Computed values

[LAK] Si₂CN₄ (Aea2, #41): calculated widest gap near the Fermi level = 5.006 eV, calculated gap between filled and empty levels = 5.006 eV
[DD-RSH-CAM] RbMgSb (P4/nmm, #129): calculated widest gap near the Fermi level = 1.786 eV, calculated gap between filled and empty levels = 1.786 eV
[HSE06 hybrid DFT] GaAl₅Sb₆ (R3, #146), neutral gallium-on-aluminum antisite (Ga(Al)) (site 2 of 3), supercell size: 48 atoms: calculated widest gap near the Fermi level = 1.296 eV, calculated gap between filled and empty levels = 1.296 eV
[HSE06 hybrid DFT] SrTa₄O₁₁ (P6₃22, #182), gold dopant on a tantalum site (Au(Ta)) (site 1 of 2), site fraction 1/8: calculated widest gap near the Fermi level = 3.060 eV, calculated gap between filled and empty levels = 3.060 eV
[HSE06 hybrid DFT] LiZn2AlO4 (I-42m), Si substituting for Al, 1 in 5: calculated widest gap near the Fermi level = 4.091 eV, calculated gap between filled and empty levels = 0.000 eV
[HSE06 hybrid DFT] ordered AlP₀.₂₅As₀.₂₅Sb₀.₅ (I4̄, #82), neutral vacant arsenic site (Va(As)), supercell size: 40 atoms: calculated widest gap near the Fermi level = 0.485 eV, calculated gap between filled and empty levels = 0.185 eV, net spin moment of the cell = 1 μB, largest spin moment on one atom = 0.059 μB
[GW (G₀W₀@r²SCAN)] Tl₅Te₂Br (I4/mcm, #140): calculated widest gap near the Fermi level = 0.500 eV, calculated gap between filled and empty levels = 0.500 eV
[HSE03] Be2PN3 (Cmc21), As substituting for P, 1 in 6: calculated widest gap near the Fermi level = 5.838 eV, calculated gap between filled and empty levels = 5.838 eV
[PBE0-1/3] BaMgTe₂O₇ (Ama2, #40), arsenic dopant on an oxygen site (As(O)) (site 1 of 5), site fraction 1/28: calculated widest gap near the Fermi level = 3.150 eV, calculated gap between filled and empty levels = 3.150 eV, net spin moment of the cell = 1 μB, largest spin moment on one atom = 0.506 μB
[HSE06 hybrid DFT] LaSc₃O₆ (R3, #146), neutral copper in an interstitial position (Cuᵢ), supercell size: 40 atoms: calculated widest gap near the Fermi level = 3.374 eV, calculated gap between filled and empty levels = 1.303 eV, net spin moment of the cell = 1 μB, largest spin moment on one atom = 0.276 μB
[HSE06 hybrid DFT] K₃Ag₃As₂ (R3̄m, #166): calculated widest gap near the Fermi level = 1.663 eV, calculated gap between filled and empty levels = 1.663 eV
[TPSSh] Pb₃SnS₄ (P1̄, #2): calculated widest gap near the Fermi level = 0.570 eV, calculated gap between filled and empty levels = 0.570 eV
[r2SCAN meta-GGA] Zn₆SSe₅ (Pmm2, #25), neutral vacant selenium site (Va(Se)) (site 1 of 3), supercell size: 24 atoms: calculated widest gap near the Fermi level = 1.770 eV, calculated gap between filled and empty levels = 1.770 eV
[HISS] Ga₆As₅Sb (P3m1, #156), neutral oxygen in an interstitial position (Oᵢ), supercell size: 36 atoms: calculated widest gap near the Fermi level = 0.822 eV, calculated gap between filled and empty levels = 0.822 eV
[DFT (PBEsol)] ordered Sr₀.₂₅Ca₀.₇₅O (Pm3̄m, #221), rubidium dopant on a strontium site (Rb(Sr)), site fraction 1/8: calculated widest gap near the Fermi level = 2.989 eV, calculated gap between filled and empty levels = 0.000 eV
[HSE06 hybrid DFT] stannite Cu2CdSnSe4 (I-42m), P substituting for Cu, 12.5% P: calculated widest gap near the Fermi level = 0.439 eV, calculated gap between filled and empty levels = 0.439 eV [lab value: undoped Cu2CdSnSe4 (I-42m): band gap = 0.89 eV]